BEEF-vdW run on VPt₂SSe₅ (space group P3m1) (remark: doubtful: it relaxed to a cell whose proportions differ from the given one's by over 8%) finished: formation energy = -0.42 eV atom⁻¹
AM05 run on Sn₂Pb₃Si₃ (space group Amm2), -1.5% biaxial strain parallel to (001) (remark: doubtful: the k-mesh, or the interpolation on it, may be too coarse) finished: N(E) within ~0.2 eV of EF = 0.130 states/eV per atom
SevenNet-0 (machine-learned potential) run on SbIr₇ (space group Fm3̄m) finished: cell volume per atom = 15.3 Å^3/atom
r2SCAN+D3(BJ) run on C10H2I2O2S2 (space group P21/c), at 6 GPa finished: cell parameter a = 3.603 Å, unit-cell parameter b = 6.523 Å, c = 19.77 Å, D_calc = 3.403 g/cm3, ⟨dNN⟩ = 1.389 Å, smallest first-neighbour distance of oxygen = 1.229 Å; vs measured: C10H2I2O2S2 (P21/c): a = 4.168, b = 6.676 Å (single crystal, 93.1 K, single-crystal X-ray diffraction, on the paper's own axes)
PET-MAD-S 1.6 (machine-learned potential) run on Tl₃GaAlSb₅ (space group Imm2) (remark: without LO-TO splitting) finished: highest optical phonon frequency at Γ = 308 1/cm
LDA run on Al₄ZrTiO₁₀ (space group Amm2) finished: electron effective mass m* = 3.71 mₑ
SevenNet-l3i5+D3(BJ) (machine-learned potential) run on Zr₂TiPtS₈ (space group P2/m) finished: cell volume per atom = 19.6 Å^3/atom
mBEEF run on AuCd-type MoPt, +1.5% biaxial strain parallel to (001) finished: cell volume per atom = 15.0 Å^3/atom
LC-ωPBE run on C₄H₆N₂Te₄ (space group P1̄), at a pressure of 1 GPa finished: calculated minimum direct band gap = 5.429 eV
PET-OMat-S (machine-learned potential) run on ordered Hf₀.₅Ti₁.₅P (space group I4mm) finished: G_VRH = 87.72 GPa, Hill-averaged Young's modulus = 220.1 GPa, single-crystal elastic constant C11 = 236.1 GPa, single-crystal elastic constant C12 = 117.3 GPa, single-crystal elastic constant C13 = 85.60 GPa, single-crystal elastic constant C33 = 295.1 GPa
PBEsol run on YSc₂In₂N₅ (space group I4/mmm) finished: lowest zone-center optical phonon frequency (negative if imaginary) = 94.19 1/cm
r2SCAN+D3(BJ) run on C₆H₁₂N₂PdS₄ (space group P1̄), at a pressure of 1.5 GPa (remark: doubtful) finished: electron effective mass m* = 4.70 mₑ
MACE-MPA-0 (machine-learned potential) run on In3Ga3PAs5 (space group R3) finished: G_VRH = 26.22 GPa, Hill-averaged Young's modulus = 67.83 GPa, single-crystal elastic constant C11 = 89.06 GPa, single-crystal elastic constant C12 = 42.61 GPa, single-crystal elastic constant C13 = 28.13 GPa, single-crystal elastic constant C33 = 117.3 GPa
LDA run on Al7Sb5As2 (space group R3m) (remark: doubtful: it includes the strain energy of another functional's geometry) finished: formation energy = -0.23 eV atom⁻¹
r2SCAN run on Ru₆PtNi₂ (space group P3̄m1), at a pressure of 3 GPa finished: relative change in volume ΔV/V0 = -1.016 %
PET-OMAD-S (machine-learned potential) run on In₂HfC (space group P6₃/mmc) (remark: doubtful: it relaxed to a cell whose proportions differ from the given one's by over 8%) finished: single-crystal elastic constant C44 = 48.20 GPa, Hill-averaged Poisson ratio = 0.299, polycrystalline P-wave velocity = 4.083 km s⁻¹, polycrystalline transverse sound velocity = 2.188 km s⁻¹, Debye temperature from elastic constants = 276.8 K